Calculated properties

We ran DFT-HSE06 on Co2AlRh3S8 (R3m) and found that its calculated least direct gap is 1.00 eV. When K2PrSbS4 (C2) is calculated with r2SCAN+rVV10 (remark: 4f levels left out), the calculated least direct gap is 2.54 eV. We ran r2SCAN+U on Ag3VO4 (P-43n) and found that its calculated least direct gap is 1.24 eV and its calculated band gap with spin-orbit coupling is 1.04 eV. We ran DFT-HSE06 on YWB4 (Pbam) and found that its calculated least direct gap is 0.54 eV, its density is 8.33 g/cm³ and its energy above competing phases is -55 meV/atom. When Te0.2Se0.8 (alloy, P3121) is measured, the band gap is 1.53 eV (film, transmittance and reflectance). When TeSe4 (Cc) is calculated with DFT-HSE06, the calculated least direct gap is 1.33 eV. We ran DFT-HSE06 on GeSi2N4 (Cc) and found that its calculated least direct gap is 5.45 eV and its calculated band gap with spin-orbit coupling is 5.38 eV. When Cs2SnSiTe4 (P21/c) is calculated with DFT-HSE06, the calculated least direct gap is 2.01 eV. When SrAl2O(BO3)2 (P312) is calculated with DFT-HSE06, the calculated least direct gap is 6.51 eV. We ran DFT-HSE06 on CuAl4Sb3Te2 (I-4m2) and found that its calculated least direct gap is 1.57 eV and its calculated band gap with spin-orbit coupling is 1.37 eV. We ran DFT-HSE06 on SmAcBe2O5 (C2) (remark: 4f levels left out) and found that its calculated least direct gap is 5.49 eV and its calculated band gap with spin-orbit coupling is 5.27 eV. We ran DFT-HSE06 on Rb2ZrAs2 (P-4m2) and found that its calculated least direct gap is 1.53 eV. We ran DFT-HSE06 on AgHCl2 (R3m) and found that its calculated least direct gap is 4.02 eV. We ran DFT-HSE06 on RhSbO4 (Cmmm) and found that its calculated least direct gap is 1.03 eV. When Rb4Si5O12 (P42/n) is calculated with DFT-HSE06, the calculated least direct gap is 6.28 eV and the calculated band gap with spin-orbit coupling is 6.28 eV. We ran r2SCAN+U on V2Mo3O14 (Pc) and found that its calculated least direct gap is 1.89 eV. When YCu2ScTe4 (P2/m) is calculated with DFT-HSE06, the calculated least direct gap is 1.15 eV. We ran DFT-HSE06 on CaCu2O2 (I41/amd) and found that its calculated least direct gap is 2.75 eV. When ScZr2N3F2 (Cmcm) is calculated with DFT-HSE06, the calculated least direct gap is 2.68 eV. When BaTe3 (P-421m) is calculated with r2SCANh, the calculated least direct gap is 1.65 eV, the density is 5.96 g/cm³ and the energy above competing phases is 7 meV/atom. We ran DFT-HSE06 on Sb3O3(BO3) (P-1) and found that its calculated least direct gap is 4.68 eV, its calculated band gap with spin-orbit coupling is 4.55 eV, its density is 3.74 g/cm³ and its energy above competing phases is 9 meV/atom. When Au3TaTe4 (P-43m) is calculated with DFT-HSE06, the calculated least direct gap is 1.95 eV. We ran r2SCANh on In6RuSi2O8 (Fm-3m) and found that its calculated least direct gap is 1.26 eV, its calculated band gap with spin-orbit coupling is 0.97 eV, its density is 6.49 g/cm³ and its energy above competing phases is 166 meV/atom. We ran DFT-HSE06 on Cs2PtSe16 (P-4b2) and found that its calculated least direct gap is 1.85 eV. We ran DFT-HSE06 on NaCaSnBrCl4 (P21/c) and found that its calculated least direct gap is 4.24 eV and its calculated band gap with spin-orbit coupling is 4.08 eV.